DFT results

With r²SCAN+rVV10 with HSE06 band edges, we obtain for F on O's site in C18H32CdN6O8 (C2) (site 4c at 0.07 0.29 0.31) a classical barrier for nonradiative hole capture in charge state 0 of 0.30 eV.
With r2SCAN, we obtain for SnRhRuHf (#119) an energy above the convex hull of 40 meV per atom, a cohesive energy of the solid of 6.06 eV/atom, a DOS at E_F of 0.26 per eV per atom, a bare electronic specific heat coefficient γ of 2.40 mJ/(mol K²), a calculated density of 12.54 g/cm^3 and a DFT+SOC formation energy of -0.722 eV/atom.
With r²SCAN+U+rVV10, we obtain for CrTl2Cl3F (#65) a per-atom electron population of the occupied Tl(6s) states of 1.9, a mean energy of the filled thallium 6s states measured from the valence band edge of -4.90 eV, a per-atom electron population of the occupied Tl(6p) states of 0.6, a mean energy of the filled thallium 6p states measured from the valence band edge of -4.52 eV, a per-atom electron population of the occupied Cr(3d) states of 4.4 and a mean energy of the filled chromium 3d states measured from the valence band edge of -1.80 eV.
With r²SCAN+rVV10, we obtain for the 197Au Mössbauer spectrum of AuAgBaSiTe4 (#5) a Mössbauer quadrupole splitting of gold of -3.53 mm/s, an electric field gradient (EFG) V_zz at gold nuclei of -33.2 ×10²¹ V/m² and a (V_xx − V_yy)/V_zz at the Au site of 0.14.
With r²SCAN with spin–orbit coupling, we obtain for Sr3P14 (#14) a 900 K intrinsic carrier concentration of 1.8e+15 cm^-3.
Calculations on a neutral Ru vacancy in Pr2Ru2O7 (Fd-3m) (Ru-rich) with r2SCAN (remark: ends as Pr on Ru's site beside a vacancy of Pr) yield a formation energy E_f of 3.08 eV.
Calculations on a Nb dopant on a Hf site (Nb_Hf) in HfAgCsTe3 (#11) with HSE06 yield a (0/-1) CTL above the VBM of 0.63 eV and a (0/-1) CTL below the CBM of 0.14 eV.
With r2SCAN, we obtain for the 197Au Mössbauer spectrum of PrAu3Al7 (R-3c) a Mössbauer quadrupole splitting of gold of -0.76 mm/s, an electric field gradient (EFG) V_zz at gold nuclei of -6.50 ×10²¹ V/m² and a (V_xx − V_yy)/V_zz at the Au site of 0.78.
With HSE06, we obtain for a N dopant on an O site (N_O) in amorphous O60In40 (site-averaged) (remark: this method missed its lab check; a learned potential made the glass; often inside a band) a vertical defect level above E_v, charge state 0 to -1 of 2.65 eV and a vertical charge transition level below the CBM, charge 0 to -1 of -0.55 eV.
With r²SCAN+U shifted to the HSE06 gap, we obtain for VMn2O5 (#15) a coefficient of direct absorption for 589 nm light of 16 per μm.
Calculations on AuNiAgF6 (#163) with r²SCAN+U yield an electric field gradient (EFG) V_zz at nickel nuclei of -0.03 ×10²¹ V/m², a Ni quadrupolar coupling constant C_Q (absolute value) of 0.118 MHz and a highest ν_NQR(Ni) of 0.059 MHz.
With MS2, we obtain for ZrCl3 (#193) a volume of 29.8 Å3/atom. As measured, ZrCl3 (C2/m) has a volume of 40.84 Å³/atom (diffraction).